Simulation summary

chromium tetraboride (space group Immm)
functional: AM05
volume: 7.3 Å³ per atom
measured: volume 7.45 Å³/atom (diffraction)

fluorite-type LaH2 (space group Fm-3m), +2% biaxial strain in the (110) plane
functional: r2SCAN meta-GGA
density: 4.998 g/cm³
mean distance to the nearest neighbour: 2.467 Å
shortest distance from La to its first shell of neighbours: 2.467 Å
longest distance from La to its first shell of neighbours: 2.489 Å
strain normal to the (110) plane: -1.063 %
measured: unstrained LaH2 (fcc, Fm-3m): density 5.14 g/cm³

SrSnSe2 (space group Cm)
functional: r2SCAN meta-GGA
hole mass (harmonic mean over directions): 0.157 m_e

ScPdAg (space group Cmcm), on the lattice of ScPdZn
functional: r2SCAN meta-GGA
resistivity at 300 K: 17.8 μΩ cm

RbKBaSnI₆ (space group R3)
functional: SG4
hole mass (harmonic mean over directions): 1.264 m_e

MnAlSi (space group I4/mmm)
functional: optB86b-vdW
energy of formation: -0.29 eV per atom

Ba₆ZrSe₆S₂ (space group I4/mmm)
functional: GGA-PBEsol
volume: 34.6 Å³ per atom

LaScS₂ (space group R3m)
functional: GGA-PBEsol
remark: without LO-TO splitting
top optical phonon: 320 cm⁻¹

BaSrCa₂I₈ (space group Immm)
functional: revTPSS
remark: doubtful: it includes the strain energy of another functional's geometry
energy of mixing from SrCaI4 and BaCaI4 in the Cmmm structure: 1.371 meV/atom

Bi2AsN (space group P4/mmm)
functional: WC
remark: doubtful
mean Fermi velocity: 5.070 10⁵ m/s

BaLaAl₂Ge₂ (space group P-3m1)
functional: r²SCAN+D3(BJ)
density of states within about 0.2 eV of the Fermi level: 0.399 states/eV per atom

MgHg₂Zn₃S₆ (space group P3m1), at 1 GPa
functional: r2SCAN meta-GGA
lowest optical phonon at the zone centre (negative if imaginary): 19.47 cm⁻¹

FePtNi₂ (space group F222)
functional: HSE06 hybrid DFT
theoretical band gap: 0.00 eV

LaLu2NO2 (space group P-3m1)
functional: MACE-MPA-0 (machine-learned potential)
shear modulus (Hill average): 91.26 GPa
Young's modulus (Hill average): 227.4 GPa
elastic constant C11: 278.5 GPa
elastic constant C12: 79.95 GPa
elastic constant C13: 93.91 GPa
elastic constant C33: 251.4 GPa

Cs₂RbWBr₆ (space group Fm-3m)
functional: AM05
density of states within about 0.2 eV of the Fermi level: 1.391 states/eV per atom

Li₃TaSe₂Te₂ (space group Cmm2), uniaxially strained by +1.5% along [010]
functional: PET-OMat-S (machine-learned potential)
volume: 34.1 Å³ per atom